MACE-MPA-0+D3(BJ) (machine-learned potential) predicts that cubic Ba₂AlTaO₆ (barium aluminum tantalate) [Fm-3m] has a shear modulus (Hill average) of 101.2 GPa, a Young's modulus (Hill average) of 253.2 GPa, a Poisson's ratio (Hill average) of 0.251, a longitudinal speed of sound in a polycrystal of 6.367 km/s, a transverse speed of sound in a polycrystal of 3.670 km/s and an elastic Debye temperature of 518.8 K. HSE06 predicts that a sheet of Ge₂SSe (in the Sn₂SSe lattice) has a calculated band gap of 1.9 eV. PBE gives monoclinic Rb₄P₃Br₃ [Cm] (in the K₄P₃Br₃ lattice) a mean distance to the nearest neighbour of 2.885 Å and a mean distance from the Rb site to its first shell of neighbours of 3.465 Å. PBEsol gives rhombohedral MgZn₃S₃Se [R3m] ([1-100] axis strained uniaxially by +0.5%) a lattice constant a of 3.899 Å, a lattice constant c of 38.15 Å, a density of 3.937 g/cm³, a mean distance to the nearest neighbour of 2.353 Å, a shortest distance from Se to its first shell of neighbours of 2.412 Å and a longest distance from Se to its first shell of neighbours of 2.438 Å. PBEsol predicts that orthorhombic NbV₂Si₆ [C222] (pressurized to 6 GPa) has a volume of 13 Å³/atom. MACE-MPA-0 (machine-learned potential) predicts that orthorhombic SrHfMn₂Ga₁₀ [Pmmm] (+2.4% biaxial strain parallel to (001)) has a volume of 19 Å³/atom. LDA gives hexagonal WMoSe₂Te₂ [P-6m2] a hole mass (harmonic mean over directions) of 0.634 m_e. PBEsol predicts that tetragonal LiBr₂F [P4/mmm] has a lowest optical phonon at the zone centre (negative if imaginary) of -247.8 cm⁻¹. PET-MAD-S 1.6 (machine-learned potential) predicts that orthorhombic Li₂In₃Sn₂Pb [Pmmm] has a shear modulus (Hill average) of 12.93 GPa and a Young's modulus (Hill average) of 35.11 GPa. PBE predicts that A15 Mo₃Os [Pm-3n] ((001) in-plane biaxial strain of +2.4%, no out-of-plane cell relaxation) has a density of states within about 0.2 eV of the Fermi level of 1.083 states/eV per atom. PBEsol gives orthorhombic ZnGa₂Se₄ (zinc gallium selenide) [Aem2] an energy relative to the I-4 order of 11.03 meV/atom. MACE-MPA-0 (machine-learned potential) gives rhombohedral HgB₂ZrO₆ [R-3] a volume of 12 Å³/atom. SevenNet-0 (machine-learned potential) gives rock-salt sodium bromide ([001] axis strained uniaxially by +1%) a volume of 28 Å³/atom. As measured, unstrained NaBr (Fm-3m) has a volume of 26.64 Å³/atom (diffraction). r²SCAN gives orthorhombic TaNbO₅ [Cmcm] a formation energy of -2.9 eV/atom. PET-MAD-S 1.6 (machine-learned potential) gives trigonal BaSb₂O₆ (barium antimonate) [P-31m] (-2.4% biaxial strain parallel to (11-20)) an energy relative to the unstrained cell of 8.210 meV/atom and a mean in-plane stress, positive in tension of -3.564 GPa. MS2 gives zinc-blende gallium(III) phosphide a calculated band gap of 2.0 eV. In the lab, it shows a band gap of 2.25 eV (zincblende, indirect). PBEsol predicts that ZrNiSi2 [Pmn21] (+1.5% biaxial strain in the (100) plane) has a volume of 14 Å³/atom. PBE gives scheelite-type AgTcO4 [I41/a] (at 3 GPa) a mean electron effective mass of 1.03 m_e. PET-OMat-S (machine-learned potential) predicts that monoclinic ZrMoPt₄Si₆ [Pm] has a formation energy of -0.6 eV/atom. PBE predicts that orthorhombic Fe₂Co₃Ni₃ [Fmmm] has a net magnetic moment of 1.5 μB/atom. PBEsol predicts that orthorhombic Pt₂GeSi [Pmc2₁] ([100] axis strained uniaxially by +1.6%) has a volume of 16 Å³/atom. HSE06 predicts that rutile titania [P4₂/mnm] (+1% biaxial strain parallel to (001)) has a calculated smallest direct gap of 3.316 eV. Measurements on unstrained TiO2 (rutile, P42/mnm) find a smallest direct gap of 3.2 eV. GW (G0W0 from PBE) predicts that rhombohedral AlBN₂ [R3m] has a calculated band gap of 4.6 eV. PET-OMat-S (machine-learned potential) predicts that tetragonal RbLiCuBr₄ [I-4m2] (remark: without LO-TO splitting) has a highest zone-center phonon frequency of 217 cm-1. PBE gives orthorhombic WMo₂Si₆ [C222] (-1.5% biaxial strain parallel to (001)) a longest distance from Mo to its first shell of neighbours of 2.650 Å and a strain normal to the (001) plane of 0.965 %. PBE+U gives monoclinic Rb₂K₂V₂O₅ [P2₁/c] a largest spin moment on one atom of 1.860 μB. HSEsol gives hexagonal Y₃TiO₆ [P-62m] a calculated band gap of 0.0 eV. PBEsol gives marcasite FeS2 [Pnnm] a volume of 13 Å³/atom. As measured, FeS2 (Pnnm) has a volume of 13.61 Å³/atom (diffraction). PET-MAD-S 1.6 (machine-learned potential) gives cubic AgBr (silver(I) bromide) [F-43m] an elastic constant C11 of 29.81 GPa, an elastic constant C12 of 31.57 GPa and an elastic constant C44 of -0.05 GPa. HSEsol predicts that a sheet of AgBiPCl (ε_biax = +2% in plane) (remark: doubtful) has an ionization energy of 4.7 eV. PBE+U gives monoclinic Sr₅NiCr₄O₁₄ [C2/m] a largest spin moment on one atom of 2.850 μB. HSE06@PBE predicts that InGa3SeS3 [P3m1] (-0.8% biaxial strain in the (0001) plane) has a calculated smallest direct gap of 2.115 eV.